| formula | space group | system | theory | result | lab value |
|---|---|---|---|---|---|
| Hf6 In5 Sb1 | Cmmm | - | TASK | electronic DOS in a window of about ±0.4 eV centered on the Fermi energy 0.463 states/eV per atom | - |
| Se2 Zr1 | Pca21 | (1 0 0) facet, 6.7 Å film | DFT (PBEsol) | EA 3.39 eV | Se2 Zr1 (P-3m1): electron affinity 5.02 eV ((001) face, photoemission threshold minus known band gap) |
| In1 Rh2 Sn1 | I4/mmm | (1 0 0) facet, 8.7 Å film | HSE06 hybrid DFT | work function 4.60 eV | - |
| Ag1 Ga1 Sr2 | P21/m | substitutional Ba on the Sr site (next to 4 Ag and 3 Ga), 1 in 16 | r2SCAN meta-GGA | electronic DOS in a window of about ±0.4 eV centered on the Fermi energy 0.655 states/eV per atom | - |